Computed values

Within PBE+D3(BJ), Ti2N2ClBr (space group Pmm2, #25) (remark: doubtful) is found to have a mean electronic relative permittivity of 10.75 and a long-wavelength refractive index (mean over directions) of 3.278.

ZrSiC2 (space group P63mc) (+1% biaxial strain in the (0001) plane) was studied in GW (G0W0@PBEsol), where its calculated band gap equals 1.20 eV.

thortveitite-type Zn2P2O7 was studied in vdW-DF2, where its volume equals 11.5 Å³/atom. Experiment gives Zn2P2O7 (C2/c) a volume of 10.96 Å³/atom (diffraction).

Within PBE+D3(BJ), a 2D sheet of BiSbTe3 (biaxially strained in plane by +3%) is found to have an ionization potential of 5.28 eV.

Within GGA-PBEsol, TaNbTe8 (space group P422) is found to have an elastic constant C44 of 13.95 GPa.

WN (space group P63mc, #186) (ε_biax = -3.6% in the (0001) plane, all other strains zero) was studied in LDA, where its density of states within about 0.2 eV of the Fermi level equals 0.594 states/eV per atom and its mean Fermi velocity equals 4.468 10⁵ m/s.

cubic CaTiO3 (space group Pm-3m) was studied in r²SCAN, where its volume equals 11.5 Å³/atom. When CaTiO3 (Pnma) is measured, the volume is 11.17 Å³/atom (298 K, diffraction).

Within PET-OMat-S (machine-learned potential), Mn3Fe3Ga2 (space group C2/m, #12) (remark: without LO-TO splitting) is found to have a highest zone-center phonon of 275 cm-1.

CaAgGe (space group P-62m, #189) was studied in r²SCAN, where its volume equals 21.4 Å³/atom.

WNb2CN2 (space group Immm, #71) was studied in SCAN, where its calculated band gap equals 0.00 eV.

ordered Hf0.5Zr0.5O2 (space group Pc, #7) ((001) biaxial strain, ε = -0.5%) was studied in GGA-PBEsol, where its electron effective mass equals 1.76 m_e.

Within EAM (force field), AuCu6 (space group R-3m, #166) is found to have a lowest optical phonon at the zone centre (negative if imaginary) of 30.11 cm⁻¹.

Cd2MgS2Se (space group P3m1, #156) was studied in GGA-PBE, where its formation energy equals -0.86 eV/atom.

Within GGA-PBE, Zr4Fe4Si5P2 (space group I4/mmm, #139) is found to have a formation energy of -0.78 eV/atom.

Within PET-OMat-S (machine-learned potential), CuMnO2 (space group P-1, #2) ((100) biaxial strain, ε = +2.4%) is found to have an energy relative to the unstrained cell of 11.07 meV/atom and a mean in-plane stress, positive in tension of 5.861 GPa.

CdZn3STe3 (space group Pmm2, #25) was studied in GGA-PBEsol, where its electron effective mass equals 0.07 m_e.